First-principles data

Within r2SCAN, Fe7Ga (space group Fm-3m) is found to have a cell volume per atom of 12 Å^3/atom.

Within PET-OMat-S (machine-learned potential), AlGa2PSb2 (space group Cm) is found to have a cell volume per atom of 27 Å^3/atom.

Lu2O2Se (space group #164) was studied in r2SCAN+rVV10, where its cell volume per atom equals 16 Å^3/atom.

Within r2SCAN, SrIn2 (space group #74) is found to have a cell volume per atom of 30 Å^3/atom.

KGaSe2 (space group #140) was studied in PBEsol, where its cell volume per atom equals 25 Å^3/atom.

Within PET-OMat-S (machine-learned potential), In3AlAs3Sb (space group Pmm2) is found to have a cell volume per atom of 30 Å^3/atom.

Within LDA, BaZnGe (space group Cmcm) is found to have a cell volume per atom of 26 Å^3/atom. Measurements on BaZnGe (P63/mmc) find a volume of 27.68 Å³/atom (diffraction).

Within r2SCAN+rVV10, Pt3TeS2Se3 (space group #8) ([010] axis strained uniaxially by -1%) is found to have a cell volume per atom of 21 Å^3/atom.

Within LDA, TiGeSn2S4Se4 (space group #1) is found to have a cell volume per atom of 22 Å^3/atom.

Within r2SCAN, rhombohedral BiAlO3 (space group R3c) is found to have a cell volume per atom of 11 Å^3/atom.

Within EAM (force field), Ag3Al5 (space group #187) is found to have a cell volume per atom of 17 Å^3/atom.

Within EAM (force field), Au3Ag4 (space group #71) ([010] axis strained uniaxially by +3.6%) is found to have a cell volume per atom of 17 Å^3/atom.

Ca4PdZn (space group P4/mmm) was studied in r2SCAN, where its cell volume per atom equals 29 Å^3/atom.

Within r2SCAN, ZrMo2VSi4 (space group #25) is found to have a cell volume per atom of 15 Å^3/atom.

Sc3VO6 (space group #146) was studied in PBEsol, where its cell volume per atom equals 11 Å^3/atom.

ordered Sr0.5Ca0.5AgP (space group #164) was studied in TM, where its cell volume per atom equals 21 Å^3/atom.

MnFeB2 (space group #38) ((001)-plane biaxial strain: +1.5%) was studied in MACE-MPA-0 (machine-learned potential), where its cell volume per atom equals 8 Å^3/atom.

Within PET-OMat-S (machine-learned potential), Co3Ir3Ni2Si4 (space group I-42m) is found to have a cell volume per atom of 14 Å^3/atom.

Within PBEsol, Nb2Ru2CN3 (space group #10) is found to have a cell volume per atom of 10 Å^3/atom.

Within MS-PBEl, Nb2GaC (space group #166) is found to have a cell volume per atom of 15 Å^3/atom.

Within MACE-MPA-0 (machine-learned potential), MgZr3O (space group #221) is found to have a cell volume per atom of 19 Å^3/atom.

Sc2PdAg (space group P4/mmm) was studied in rMS-RPBEl, where its cell volume per atom equals 19 Å^3/atom.

Within PET-MAD-S 1.6 (machine-learned potential), NbMo2 (space group #129) is found to have a cell volume per atom of 17 Å^3/atom.

Within HSE06, ordered Ga0.25Al0.75P0.75Sb0.25 (space group #8) (at p = 4 GPa) is found to have a cell volume per atom of 21 Å^3/atom.

Within SevenNet-0 (machine-learned potential), ordered Mg0.5Cd0.25Zn0.25O (space group #111) is found to have a cell volume per atom of 13 Å^3/atom.

Within N12, MgCu2SiSe3Te (space group Cm) is found to have a cell volume per atom of 23 Å^3/atom.

Within vdW-DF3-opt2, CaO3 (space group #41) is found to have a cell volume per atom of 12 Å^3/atom.

CsKSe (space group #166) was studied in r2SCAN+D4, where its cell volume per atom equals 43 Å^3/atom.

D03 Ta3W (space group Fm-3m) was studied in r2SCAN, where its cell volume per atom equals 17 Å^3/atom.

Within r2SCAN, Sr2As (space group #139) is found to have a cell volume per atom of 33 Å^3/atom.

Within HSE06+D3(BJ), HfSn2Se6 (space group R-3) (+2.4% uniaxial strain along [11-20]) is found to have a cell volume per atom of 25 Å^3/atom.

Within optB88-vdW, GeSiC (space group #44) ([100] axis strained uniaxially by -3%) is found to have a cell volume per atom of 14 Å^3/atom.